DFT results

GeCu2O4 (#15), -1% (110) biaxial strain by r²SCAN => highest spin magnetic moment among all atomic sites 0.666 μB, elastic strain energy 1.453 meV atom⁻¹, average in-plane stress (σxx + σyy)/2 (tensile > 0) -1.677 GPa [measured: GeCu2O4 (I41/amd): ordered moment = 0.89 μB (for Cu, roughly, at 2 K, by neutron diffraction, on a powder)]
MnSb4Se7 (#12), spin-parallel state by HSE06 => highest spin magnetic moment among all atomic sites 4.487 μB
Na2MnTeO6 (R3), spins alternating (10-11) planes by r²SCAN => highest spin magnetic moment among all atomic sites 2.820 μB, energy difference ΔE with respect to the ferromagnetically initialised state -2.40 meV per Mn atom
CuAs2O6 (#2) by HSE06+D3 => highest spin magnetic moment among all atomic sites 0.723 μB
Cr-Ir compound CrIr5 (#65), 120° spin spiral by PBEsol => highest spin magnetic moment among all atomic sites 0.288 μB, relative energy (ferromagnetic start = 0) 52.71 meV per Cr atom
CsTlMnCl4Br2 (I-4m2) by PBEsol+SOC => highest spin magnetic moment among all atomic sites 2.911 μB, maximum absolute m_orb over all atomic sites 0.005 μB
Lu2Mn2O3Se2 (#139) by r²SCAN (remark: not the ground state) => highest spin magnetic moment among all atomic sites 4.400 μB
Cr2S2ClI (Pmm2) by HSE06 => highest spin magnetic moment among all atomic sites 3.069 μB
Cr-Pd compound Cr3Pd (#223), with the lattice vectors of V3Pd by AM05 => highest spin magnetic moment among all atomic sites 0.003 μB
Cr-Al compound CrAl (#227) by PBEsol => highest spin magnetic moment among all atomic sites 1.351 μB, magnetocrystalline anisotropy energy (positive for an easy axis) 0.000 meV atom⁻¹, MAE per unit volume (positive for easy-axis anisotropy) 0.000 MJ/m³, orbital contribution to the magnetic moment of the most magnetic element -0.004 μB
Mo3MnSe8 (R-3m), on the lattice of Cr3MnSe8 by HSE06 (remark: doubtful) => highest spin magnetic moment among all atomic sites 3.882 μB
H4MnP3NS6 (R3) by HISS => highest spin magnetic moment among all atomic sites 4.589 μB
C6H8Cl6Cu2N4 (#2) by optB88-vdW (remark: not the ground state) => highest spin magnetic moment among all atomic sites 0.492 μB
AgMn2GaSe4 (I-42m) by HSE06 (remark: not the ground state) => highest spin magnetic moment among all atomic sites 4.507 μB
lead manganese chloride (PbMn2Cl6) (#162), +2% axial strain in the [0001] direction by HSE06 => highest spin magnetic moment among all atomic sites 4.555 μB
RbCoGaF6 (P-31c) by HSE06 => highest spin magnetic moment among all atomic sites 2.773 μB
silver copper iron oxide (AgCuFe2O4) (#187) by HSE06 => highest spin magnetic moment among all atomic sites 4.216 μB
copper(II) chloride (#14) by r²SCAN => highest spin magnetic moment among all atomic sites 0.574 μB [measured: CuCl2 (C2/m): ordered moment = 0.5 μB (for Cu, at 2 K, by neutron diffraction, on a powder)]
mercury chromite (#141) by r2SCAN+rVV10 => highest spin magnetic moment among all atomic sites 2.429 μB [measured: HgCr2O4 (Fd-3m): ordered moment = 1.74 μB (for Cr, assuming a single magnetic phase, at a low temperature, by neutron diffraction, on a polycrystal)]
Ta2FeIr2CoAl2 (#115) by HSE06 => highest spin magnetic moment among all atomic sites 2.857 μB
EuAgTeF (#129), -3% axial strain in the [110] direction by PBEsol => highest spin magnetic moment among all atomic sites 6.632 μB, elastic strain energy 4.183 meV atom⁻¹, longitudinal stress in uniaxial tension (+) or compression (−) -2.111 GPa
CsKMoOF5 (Imm2) by BEEF-vdW => highest spin magnetic moment among all atomic sites 0.871 μB
ilmenite nickel titanate by PBEsol (remark: not the ground state) => highest spin magnetic moment among all atomic sites 1.506 μB [measured: ordered moment = 2.25 μB (powder, for Ni, neutron diffraction)]
Mn-Pd compound MnPd5 (#38), -1.5% axial strain in the [100] direction by PBEsol (remark: doubtful: the result may have an error that comes from the set-up or the analysis) => highest spin magnetic moment among all atomic sites 3.896 μB